Computed values

compound	space group	system	measured	theory	remark	mean atomic volume [Å^3/atom]
Zr2TiPd2Ni2As4	Pm	-3% biaxial strain in the (001) plane	-	r2SCAN	-	16.0
PbZrO3	R-3	-	PbZrO3 (Pbam): volume 14.27 Å³/atom (100 K, diffraction)	HSE06	doubtful: it relaxed to a cell whose proportions differ from the given one's by over 8%	19.0
trigonal SrCoPdO₆	P3̄1m	-	-	PBEsol	-	12.9
rhombohedral HfTiNi₂Si₂	R3m	-	-	PBEsol	-	14.8
rhombohedral CdMoF₆	R3̄	-	-	CHGNet 0.3.0 (machine-learned potential)	-	16.6
monoclinic Ni₂GeSi	P2₁/m	(001) plane strained biaxially by -1%	-	PET-OMAD-S (machine-learned potential)	-	12.4
orthorhombic Ti₂W₁₀Al₃Cu	Fmm2	(001) plane strained biaxially by +4.5%	-	r2SCAN	-	16.3
cubic NiZnC₆N₆	Fm3̄m	-	-	HSE06	-	19.5
Ga4C3	R-3m	-	-	r2SCAN	-	12.4
monoclinic Lu₆TeSSe	Cm	-	-	r2SCAN	-	24.9
tetragonal Ag₅Au₂	I4/mmm	-	-	HSE06	-	17.7
Al	-	-	volume 16.60 Å³/atom (diffraction)	PET-MAD-S 1.6 (machine-learned potential)	-	15.9
tetragonal Cr₂FeGaN	P4/mmm	(001) plane strained biaxially by +2.4%	-	LDA	-	10.6
rhombohedral BaAgAl₂	R3̄m	-	-	HSE06	-	27.3
Ir2PtPd	P4/mmm	-	-	r2SCAN+rVV10	-	14.5
MnFeZn4	Immm	-	-	r2SCAN	-	13.6